## gadolinium scandium oxide (Gd₅Sc₃O₁₂) (No. 148)
r2SCAN meta-GGA results
modulus of rigidity: 64 GPa
Young's modulus: 168 GPa

## Ca2Cd2P2Se (R-3m)
HSE06 hybrid DFT results
calculated direct band gap: 2.12 eV

## rock-salt TaC (Fm-3m), neutral Ta vacancy
r2SCAN meta-GGA results
formation energy of a vacancy of the most electropositive element: 3.24 eV
total magnetic moment change ΔM upon vacancy formation: 0.00 μ_B

## Na₂Pb₂TeSe₂ (No. 166)
r²SCAN+rVV10 results
hydrogenic donor binding energy: 1.7 meV
donor Bohr radius: 79.6 Å
effective static dielectric constant seen by a point charge: 56.0

## NdCu3Ni4O12 (R-3)
r2SCAN meta-GGA results
remark: 4f moments left out
net magnetization: 0.00 μB per atom

## Li3Ga3SiTe4Se4 (P2)
r²SCAN+rVV10 results
crystal density: 4.49 g/cm^3
E_compound − E_competing phases: 14 meV/atom
E_coh per atom: 3.39 eV/atom

## Chevrel-phase Mo₃Te₄ (101̄1) surface, slab: large
RPBE results
RPBE adsorption energy of H: 0.17 eV
RPBE adsorption energy of Cl: -0.38 eV
hydrogen adsorption energy minus chlorine adsorption energy calculated with the RPBE functional: 0.56 eV

## barium tantalum oxide (Ba₂Ta₂O₇) (No. 63)
r²SCAN+rVV10 results
volume: 14.6 A^3/atom

## Zr₃GeO₈ (No. 121)
r2SCAN meta-GGA results
remark: without LO-TO splitting
maximum zone-center phonon frequency (no LO-TO splitting): 756 cm⁻¹

## indium selenide (In₄Se₃) (No. 58), (010) surface plane
r²SCAN+rVV10 results
ionization potential: 5.13 eV

## cesium uranium oxide (Cs₂UO₄) (No. 139)
Slack's formula on r²SCAN+rVV10's elastic constants results
Slack-model lattice thermal conductivity κL at 300 K: 2.2 W/(m K)

## Gd2S3-type Y2O3 (Pnma)
G0W0 with spin-orbit coupling results
calculated energy gap: 4.82 eV
observed: Y2O3 (Ia-3): band gap = 5.6 eV (approximate value)

## Ba₄LaAsS₄ (No. 87)
r²SCAN+rVV10 results
E_form: -2.27 eV/atom

## Cu₆Zn₇Al₄Se₈S₈ (No. 1)
r2SCAN meta-GGA results
modulus of rigidity: 33 GPa
Young's modulus: 85 GPa

## BaTeO₃ (No. 11)
HSE06 hybrid DFT results
calculated direct band gap: 3.90 eV
observed: smallest direct gap = 3.8 eV (powder, diffuse reflectance)

## RbTlCa₆Nb₁₆O₃₂ (No. 1)
DFT (PBEsol) results
volume: 13.0 A^3/atom

## MgPtTeO₆ (No. 182)
r2SCAN meta-GGA results
crystal density: 6.86 g/cm^3
E_compound − E_competing phases: 71 meV/atom
E_coh per atom: 4.30 eV/atom

## CsAg₂VSeS₃ (No. 33)
r²SCAN+rVV10 results
calculated energy gap: 1.14 eV

## lithium protactinium oxide (LiPaO₃) (No. 148), (0001) surface plane
r²SCAN+rVV10 results
surface energy: 0.25 J m⁻²

## europium gallium oxide (Eu₃GaO) (No. 127), (101) surface plane
r2SCAN meta-GGA results
work function φ: 2.55 eV

## Ti₂PTe₂ (No. 164)
r²SCAN+rVV10 results
calculated energy gap: 0.00 eV
observed: Ti2PTe2 (rhombohedral tetradymite type, R-3m): band gap = 0 eV (metallic, no gap)

## titanium niobium telluride (TiNbTe₄) (No. 12)
r²SCAN+D4 results
energy barrier for interlayer sliding: 2.40 meV Å⁻²
sliding energy barrier (higher value if there are two interlayer gaps): 2.40 meV Å⁻²

## Li2CaMgAl2N4 (P1)
r2SCAN meta-GGA results
electronic contribution to the dielectric constant from r2SCAN: 4.64

## BiOSe (No. 139)
r2SCAN meta-GGA results
calculated energy gap: 0.64 eV